Simulation summary

1. TiNi₄GeO₈ (F4̄3m), ε_biax = +2.25% in the (111) plane: GGA-PBEsol average volume per atom 10.2 Å³ per atom
2. rock-salt indium monotelluride, at a pressure of 4 GPa: PBEsol+D3 average volume per atom 26.7 Å³ per atom; vs observed: InTe (Fm-3m) at ambient pressure: volume = 29.22 Å³/atom (diffraction)
3. indium(III) arsenide (InAs): GGA-PBEsol average volume per atom 28.2 Å³ per atom; vs observed: volume = 27.79 Å³/atom (diffraction)
4. HfZrCrN3 (P3m1): SevenNet-l3i5 (machine-learned potential) (remark: not the ground state) average volume per atom 10.8 Å³ per atom
5. perovskite cesium cadmium fluoride, ε_biax = -0.8% in the (001) plane: PET-OMAD-S+D3(BJ) (machine-learned potential) average volume per atom 17.2 Å³ per atom
6. NaMoS3 (Pm-3m): MACE-MPA-0 (machine-learned potential) average volume per atom 21.1 Å³ per atom
7. BaSrBi6 (P4/mmm): GGA-PBEsol average volume per atom 31.9 Å³ per atom
8. TaV₃Cu₂O₈ (R3̄m): PBE+U average volume per atom 11.6 Å³ per atom